Simulation summary

LiAsCr4O8 (space group I-4m2), +1% biaxial strain in the (001) plane by PET-OMat-S (machine-learned potential) → volume 11.3 Å³/atom
Hg2PCl (space group P3m1, No. 156) by optB88-vdW → volume 29.3 Å³/atom
TiMoN (space group I41md, No. 109) by PBE → volume 12.2 Å³/atom
ordered Zr0.6Ti0.4N (space group C2/m, No. 12) by MACE-MPA-0 (machine-learned potential) → volume 11.3 Å³/atom
ordered InSb0.5As0.5 (space group Cm, No. 8), Cm-ordered by PBEsol → volume 31.3 Å³/atom
NaLaZn2Cd2P4 (space group Pm, No. 6), [010] axis strained uniaxially by +2% by CHGNet 0.3.0 (machine-learned potential) → volume 21.9 Å³/atom
Ta2WMoS8 (space group Pmm2, No. 25), under biaxial strain of -2% in the (010) plane by PBE+D3(BJ) → volume 17.4 Å³/atom
HgZn5Se6 (space group Pm, No. 6), under biaxial strain of +2% in the (001) plane by LDA → volume 23.4 Å³/atom
Sc2Ti2O7 (space group C2/m, No. 12), [100] axis strained uniaxially by +1.5% by MACE-MPA-0 (machine-learned potential) → volume 13.6 Å³/atom
Ge2SSe (space group Pmn21), at 1.5 GPa by optB88-vdW → volume 22.6 Å³/atom
HfO2 (space group P42/nmc, No. 137) by PBE → volume 11.3 Å³/atom [experiment: HfO2 (P21/c): volume 11.53 Å³/atom (diffraction)]
LuGa2AlO6 (space group Cm, No. 8), under biaxial strain of -3% in the (001) plane by PET-OMAD-S (machine-learned potential) → volume 10.9 Å³/atom
rock-salt InN (space group Fm-3m, No. 225) by LDA → volume 12.4 Å³/atom [experiment: InN (P63mc): volume 15.39 Å³/atom (diffraction)]
CsTlNb2O7 (space group P4/mmm, No. 123) by PET-OMAD-S (machine-learned potential) → volume 15.4 Å³/atom
Tl2TaNbO6 (space group P4/mmm, No. 123), [110] axis strained uniaxially by +1% by MACE-MPA-0+D3(BJ) (machine-learned potential) → volume 13.6 Å³/atom
CdHgSTe (space group P3m1), +0.8% biaxial strain in the (0001) plane by revPBE → volume 33.0 Å³/atom